ZnMgO2 (Cm), +3% biaxial strain in the (001) plane, other dimensions held
functional: GGA-PBEsol
computed Eg^dir: 1.670 eV
experiment: ZnMgO2 (alloy, P63mc): band gap 4.5 eV (film)

ScAl2N3 (P3m1), +1.5% uniaxial strain along [1-100]
functional: GGA-PBEsol
atomic volume: 11.7 Å^3/atom